cubic cobalt diarsenide (Fm3̄m); DFT-r2SCAN; largest atomic magnetic moment: 0.41 Bohr magnetons; spontaneous magnetization: 0.08 T; absolute value of the spin polarization at E_F: 5 %; energy by which FM order is favored over the best competing order: 6.5 meV per magnetic atom
tetragonal CeNi₂O₄ (P4/nmm); r²SCAN+U; largest atomic magnetic moment: 1.65 Bohr magnetons; spontaneous magnetization: 0.00 T; energy by which FM order is favored over the best competing order: -59 meV per magnetic atom
orthorhombic Y₅Ni₃ (Cmcm); DFT-r2SCAN (remark: the magnetic order is undecided); largest atomic magnetic moment: 0.07 Bohr magnetons; spontaneous magnetization: 0.06 T; absolute value of the spin polarization at E_F: 9 %
tetragonal Li₃₁MnO₈SeCl₁₅ (P4mm); DFT-r2SCAN (remark: the magnetic order is undecided); largest atomic magnetic moment: 3.94 Bohr magnetons; spontaneous magnetization: 0.08 T; energy by which FM order is favored over the best competing order: 0.0 meV per magnetic atom
triclinic Pb₂Bi₂₃MnThTeSe₁₈S₃ (P1); r²SCAN+rVV10 (remark: the magnetic order is undecided); largest atomic magnetic moment: 4.44 Bohr magnetons; spontaneous magnetization: 0.04 T; absolute value of the spin polarization at E_F: 4 %; energy by which FM order is favored over the best competing order: 1 meV per magnetic atom
orthorhombic CsCoGeO₄ (Pna2₁); r²SCAN+U; largest atomic magnetic moment: 2.86 Bohr magnetons; spontaneous magnetization: 0.00 T; energy by which FM order is favored over the best competing order: -8 meV per magnetic atom
orthorhombic Ba₂NiRhP₂ (Cmc2₁); DFT-r2SCAN (remark: the magnetic order is undecided); largest atomic magnetic moment: 0.22 Bohr magnetons; spontaneous magnetization: 0.00 T; absolute value of the spin polarization at E_F: 0.00 %; energy by which FM order is favored over the best competing order: -3 meV per magnetic atom
trigonal Mg₂Ni₂Ta₂O₉ (P3̄c1); r²SCANh; largest atomic magnetic moment: 1.71 Bohr magnetons; spontaneous magnetization: 0.00 T; energy by which FM order is favored over the best competing order: -3 meV per magnetic atom
alpha-manganese arsenide; r²SCAN+rVV10; largest atomic magnetic moment: 3.68 Bohr magnetons; spontaneous magnetization: 1.23 T; absolute value of the spin polarization at E_F: 7 %; energy by which FM order is favored over the best competing order: 76 meV per magnetic atom [experimental value: ordered moment = 3.5 μB (NiAs type, powder, for Mn, 130 K, magnetic form factor extrapolated to zero scattering vector, neutron diffraction), saturation magnetisation = 0.842 T (hexagonal)]
tetragonal copper(II) metaarsenite (P4₂/mbc); r²SCAN+U+rVV10; largest atomic magnetic moment: 0.72 Bohr magnetons; spontaneous magnetization: 0.12 T; energy by which FM order is favored over the best competing order: 1 meV per magnetic atom [experimental value: saturation moment per atom = 0.15 μB (tetragonal trippkeite (schafarzikite type), 1.85 K, SQUID magnetization)]
rhombohedral Zr₁₇N₁₈ (R3̄m); DFT-r2SCAN (remark: the magnetic order is undecided); largest atomic magnetic moment: 0.11 Bohr magnetons; spontaneous magnetization: 0.03 T; absolute value of the spin polarization at E_F: 36 %
hexagonal KCu₃Cr₆O₁₂ (P6̄2m); DFT-r2SCAN (remark: the magnetic order is undecided); largest atomic magnetic moment: 2.23 Bohr magnetons; spontaneous magnetization: 0.69 T; absolute value of the spin polarization at E_F: 100 %; energy by which FM order is favored over the best competing order: 0.0 meV per magnetic atom
Mg4NiMn2FeO8 (I4/mmm); r²SCAN+U; largest atomic magnetic moment: 4.15 Bohr magnetons; spontaneous magnetization: 0.15 T
orthorhombic CaNiPt₄ (Cmmm); DFT-r2SCAN; largest atomic magnetic moment: 0.70 Bohr magnetons; spontaneous magnetization: 0.00 T; absolute value of the spin polarization at E_F: 0.00 %; energy by which FM order is favored over the best competing order: -6.5 meV per magnetic atom
monoclinic In₃₁TcO₃₁N (Cm); DFT-r2SCAN (remark: the magnetic order is undecided); largest atomic magnetic moment: 1.54 Bohr magnetons; spontaneous magnetization: 0.03 T; energy by which FM order is favored over the best competing order: -1 meV per magnetic atom
trigonal Pb₈Tb₁₈RuI₁₈ (P3̄m1); r²SCAN+rVV10 (remark: 4f moments left out; the magnetic order is undecided); largest atomic magnetic moment: 0.09 Bohr magnetons; spontaneous magnetization: 0.01 T; absolute value of the spin polarization at E_F: 11 %
trigonal FeHfN₂ (P3m1); DFT-r2SCAN; largest atomic magnetic moment: 3.25 Bohr magnetons; spontaneous magnetization: 0.98 T; absolute value of the spin polarization at E_F: 100 %; energy by which FM order is favored over the best competing order: 33 meV per magnetic atom
Bi15MoSb16Te48 (Cm); r²SCAN+rVV10 (remark: the magnetic order is undecided); largest atomic magnetic moment: 2.17 Bohr magnetons; spontaneous magnetization: 0.01 T; energy by which FM order is favored over the best competing order: -1 meV per magnetic atom
tetragonal TiGeVO₆ (P4₂nm); r²SCAN+U; largest atomic magnetic moment: 0.81 Bohr magnetons; spontaneous magnetization: 0.00 T; energy by which FM order is favored over the best competing order: -5 meV per magnetic atom
layered lithium chromium oxide (R3̄m); r²SCAN+U; largest atomic magnetic moment: 2.41 Bohr magnetons; spontaneous magnetization: 0.00 T; energy by which FM order is favored over the best competing order: -45 meV per magnetic atom [experimental value: ordered moment = 2.68 μB (for Cr, neutron diffraction)]
tetragonal BaLaThSc₂Si₂S (P4/nmm); DFT-r2SCAN (remark: the magnetic order is undecided); largest atomic magnetic moment: 0.29 Bohr magnetons; spontaneous magnetization: 0.00 T; absolute value of the spin polarization at E_F: 0.00 %; energy by which FM order is favored over the best competing order: -2.1 meV per magnetic atom
tetragonal Lu₂IrO₆ (P4₂/mnm); DFT-r2SCAN; largest atomic magnetic moment: 1.12 Bohr magnetons; spontaneous magnetization: 0.00 T; energy by which FM order is favored over the best competing order: -63 meV per magnetic atom
tetragonal FeRhIrGe (I4̄m2); DFT-r2SCAN; largest atomic magnetic moment: 3.33 Bohr magnetons; spontaneous magnetization: 0.87 T; absolute value of the spin polarization at E_F: 2 %
tetragonal Mn₄Al₅Pb (P4/nmm); DFT-r2SCAN; largest atomic magnetic moment: 3.13 Bohr magnetons; spontaneous magnetization: 0.00 T; absolute value of the spin polarization at E_F: 0.00 %; energy by which FM order is favored over the best competing order: -28 meV per magnetic atom
tetragonal MgNiO₂ (I4/mmm); DFT-HSE06; largest atomic magnetic moment: 1.70 Bohr magnetons; spontaneous magnetization: 0.00 T; energy by which FM order is favored over the best competing order: -81 meV per magnetic atom
GdAg4Ir3(SO4)8 (C2/m); DFT-r2SCAN (remark: the magnetic order is undecided); largest atomic magnetic moment: 6.83 Bohr magnetons; spontaneous magnetization: 0.13 T; energy by which FM order is favored over the best competing order: 0.0 meV per magnetic atom
monoclinic LuWO₅ (C2/c); r²SCAN+U (remark: the magnetic order is undecided); largest atomic magnetic moment: 0.83 Bohr magnetons; spontaneous magnetization: 0.09 T; energy by which FM order is favored over the best competing order: 0.0 meV per magnetic atom
tetragonal Ba₂La₃Zn₄ (I4/mmm); r²SCAN+rVV10 (remark: the magnetic order is undecided); largest atomic magnetic moment: 0.14 Bohr magnetons; spontaneous magnetization: 0.02 T; absolute value of the spin polarization at E_F: 11 %
Y3Ni (Cmcm); DFT-r2SCAN; largest atomic magnetic moment: 0.13 Bohr magnetons; spontaneous magnetization: 0.13 T; absolute value of the spin polarization at E_F: 18 %; energy by which FM order is favored over the best competing order: 18 meV per magnetic atom
V4S5 (C2/m); DFT-r2SCAN; largest atomic magnetic moment: 2.15 Bohr magnetons; spontaneous magnetization: 0.00 T
Al3VO6 (P-1); r²SCAN+U; largest atomic magnetic moment: 1.49 Bohr magnetons; energy by which FM order is favored over the best competing order: -17.9 meV per magnetic atom
monoclinic Mg₈Mo₁₆O₃₁F (Cm); r²SCAN+U; largest atomic magnetic moment: 1.92 Bohr magnetons; spontaneous magnetization: 0.09 T